DFT results

Q: What does DFT-PBE give for Sc2InGaO6 in R3 (-0.75% biaxial strain in the (0001) plane)?
A: The electron band mass is 0.49 m₀.

Q: What does DFT (LDA) give for CdZn2Te3 in P3m1 (-1% uniaxial strain along [1-100])?
A: The mean atomic volume is 29.4 Å³/atom.

Task: estimate the DFT-PBEsol result for TiS in P-6m2.
Answer: a 3.222 Å, unit cell dimension c 3.187 Å, density ρ 4.633 g/cc and average distance from each atom to its closest neighbor 2.449 Å
Measurements on it find a = 3.287, c = 3.21 Å (powder). Measurements on TiS (P63/mmc) find a density of 4.46 g/cm³.

Task: estimate the DFT-r2SCAN result for GeSiO4 in P2 (-1.5% uniaxial strain along [001]) (remark: without LO-TO splitting).
Answer: highest Γ-point phonon frequency 1117 cm⁻¹

Task: estimate the SevenNet-l3i5 (machine-learned potential) result for LiAg2Ge in Fm-3m.
Answer: ΔH<sub>f</sub> -0.16 eV per atom

Q: What does WC give for CdO<sub>2</sub>Pb in No. 123?
A: The theoretical E<sub>g</sub> is 0.00 eV.

Task: estimate the PBE+D3(BJ) result for W3MoS2Se6 in P3m1 (+1.6% biaxial strain in the (0001) plane, other dimensions held) (remark: doubtful: the gap is so narrow that the bands may be inverted).
Answer: electron band mass 0.69 m₀

Task: estimate the DFT-r2SCAN result for defect chalcopyrite zinc thiogallate.
Answer: a 5.307 Å, unit cell dimension c 10.39 Å, density ρ 3.781 g/cc and average distance from each atom to its closest neighbor 2.292 Å
When ZnGa2S4 (I-4) is measured, a = 5.274, c = 10.44 Å (thiogallate) and the density is 3.8 g/cm³ (thiogallate).

Task: estimate the DFT-PBE result for AlSbO<sub>4</sub> (aluminum antimonate) in No. 152 ((0001)-plane biaxial strain: -3%).
Answer: a 5.174 Å, unit cell dimension c 12.16 Å, density ρ 3.761 g/cc, average distance from each atom to its closest neighbor 1.791 Å, shortest Sb nearest-neighbour distance 1.887 Å and maximum first-shell Sb–neighbour separation r<sub>max</sub> 1.895 Å

Q: What does DFT-r2SCAN give for BaCaTi2O6 in P4/mmm?
A: The ΔH<sub>f</sub> is -3.39 eV per atom.

Task: estimate the revPBE result for MoN<sub>2</sub>Ti in No. 164.
Answer: ΔH<sub>f</sub> -1.03 eV per atom

Task: estimate the PBE+D3 result for NaBiSe2 in Imma.
Answer: energy difference ΔE with respect to the R-3m ordered configuration 63.08 meV per atom

Task: estimate the DFT-PBE result for MgO in Fm-3m (at 6 GPa).
Answer: theoretical lowest direct bandgap 4.835 eV
In the lab, MgO (NaCl type, Fm-3m) at ambient pressure shows a band gap of 8.0 eV.

Q: What does DFT-PBEsol give for BeCu<sub>2</sub> in No. 227?
A: The ΔH<sub>f</sub> is 0.34 eV per atom.

Task: estimate the PET-MAD-S 1.6 (machine-learned potential) result for rutile tin dioxide in No. 136 (at p = 4.5 GPa).
Answer: lowest ω<sub>opt</sub>(Γ) (< 0 if imaginary) 103.6 cm⁻¹

Q: What does HSE06@PBE give for BiSSbTe<sub>2</sub> in No. 160 ((0001)-plane biaxial strain: +2.4%)?
A: The theoretical E<sub>g</sub> is 0.67 eV.

Task: estimate the PET-OMat-S (machine-learned potential) result for Fe<sub>2</sub>Ni<sub>9</sub>Pt in No. 65.
Answer: ΔH<sub>f</sub> -0.07 eV per atom

Q: What does DFT-PBE give for AsGaInP in No. 31 ((001)-plane biaxial strain: +2%) (remark: doubtful: the gap is so narrow that the bands may be crossed or inverted)?
A: The theoretical E<sub>g</sub> is 0.05 eV.

Q: What does DFT-PBEsol give for GaInSb<sub>2</sub> in No. 156?
A: The a is 4.454 Å, the unit cell dimension c is 7.351 Å, the density ρ is 5.628 g/cc, the average distance from each atom to its closest neighbor is 2.698 Å and the smallest separation between any gallium atom and another atom is 2.658 Å.

Q: What does DFT-PBE give for CuAu-I AlAs<sub>2</sub>Ga?
A: The speed of sound (shear waves, polycrystal) is 3.052 km/s and the θ<sub>D</sub>^el is 351.0 K.

Task: estimate the DFT-PBE result for Ge2ZrSnO6 in P4/mmm.
Answer: mean atomic volume 13.7 Å³/atom

Task: estimate the DFT-r2SCAN result for AlGaN<sub>2</sub> in No. 156 ((11-20)-plane biaxial strain: -2%).
Answer: elastic strain energy 11.46 meV per atom and mean biaxial stress (tension positive) -8.453 GPa

Q: What does DFT-PBEsol give for AlNZr<sub>2</sub> MAX phase ((0001)-plane biaxial strain: +2%)?
A: The D(E) averaged from about 0.2 eV below to about 0.2 eV above E<sub>F</sub> is 0.392 states/eV per atom.

Task: estimate the DFT-PBE result for Al<sub>9</sub>Ir<sub>2</sub> in No. 14.
Answer: a 6.398 Å, cell length b 6.472 Å, unit cell dimension c 8.765 Å, density ρ 5.762 g/cc, average distance from each atom to its closest neighbor 2.539 Å and β (conventional cell) 95.02 °
Measurements on it find a = 6.378 Å (X-ray diffraction, on the paper's own axes).

Task: estimate the DFT-PBEsol result for NaScMn4As4 in C2/m (-1% biaxial strain in the (010) plane).
Answer: maximum first-shell As–neighbour separation r<sub>max</sub> 2.998 Å and relative change in the (010) interplanar spacing 1.015 %

Q: What does rev-vdW-DF2 give for Si8C7Ge in P3m1 (at 1 GPa)?
A: The volume strain ε<sub>V</sub> is -0.833 %.

Q: What does DFT (LDA) give for Ge<sub>2</sub>NiPd in No. 31 ((001)-plane biaxial strain: -4.5%)?
A: The D(E) averaged from about 0.2 eV below to about 0.2 eV above E<sub>F</sub> is 0.405 states/eV per atom, the elastic strain energy is 41.86 meV per atom and the mean biaxial stress (tension positive) is -9.993 GPa.

Q: What does PET-OMat-S+D3(BJ) (machine-learned potential) give for Bi<sub>8</sub>InLiTe<sub>14</sub> in No. 10 (uniaxial [010] strain of -1.5%)?
A: The elastic strain energy is 0.867 meV per atom and the applied uniaxial stress (σ > 0 for tension) is -0.599 GPa.

Q: What does DFT-PBE give for HfMo<sub>2</sub>N<sub>3</sub> in No. 194?
A: The ΔH<sub>f</sub> is -0.66 eV per atom.

Task: estimate the DFT-PBE result for Ni3TeO6 in R3 (spins alternating (10-10) planes) (remark: doubtful: it includes the strain energy of another functional's geometry).
Answer: energy with respect to the ferromagnetically initialized state -26.36 meV per Ni atom

Task: estimate the DFT-PBE result for SSnTe in No. 216 (lattice fixed to that of ReSTe) (remark: doubtful).
Answer: D(E) averaged from about 0.4 eV below to about 0.4 eV above E<sub>F</sub> 0.327 states/eV per atom

Task: estimate the MEAM (force field) result for Co<sub>2</sub>Fe<sub>2</sub>MnNi<sub>7</sub> in No. 47.
Answer: Voigt–Reuss–Hill shear modulus 85.25 GPa, Hill-averaged Young's modulus 222.2 GPa, Poisson's ratio (Voigt–Reuss–Hill average) 0.303, polycrystalline longitudinal elastic wave velocity v<sub>l</sub> 5.941 km/s, speed of sound (shear waves, polycrystal) 3.158 km/s and θ<sub>D</sub>^el 468.8 K